Simulation summary

Crystal; Space group; Case; Method; Computed smallest direct gap [eV]; experiment
ZnHg3Se4; Amm2; -; HISS; 0.795; -
NaK₂Cl₃; I4/mmm; -; DD-r²SCANH; 8.703; -
MgGa₂SiN₄; Pmm2; -; HSE12; 3.354; -
Pb3S2Te; P-3m1; -; DFT (PBEsol); 0.371; -
wurtzite ZnS; P63mc; +1% biaxial strain in the (10-10) plane; DFT (PBEsol); 2.041; unstrained ZnS (P63mc): band gap 3.87 eV
ZnAgRhH6; F-43m; -; r2SCAN meta-GGA; 2.555; -
ZnSiN2; R-3m; +1% uniaxial strain along [0001]; HSE06 hybrid DFT; 4.305; -
beryllium oxide; I4/m; +4.5% biaxial strain in the (001) plane; HSE06 hybrid DFT; 7.679; unstrained BeO (P63mc): band gap 10.6 eV
Cs₃NaAu₂AsP; Pm; -; PBEsol0; 1.466; -
SrGaAlTe₄; P4/nbm; on the lattice of BaGaAlTe4; HSE06 hybrid DFT; 1.724; -
InScZnO₄; R3m; -; HSE06 hybrid DFT; 3.446; -
SrYAuSTe₂; Cmcm; on the lattice of SrLaAuSTe2; BLYP; 0.857; -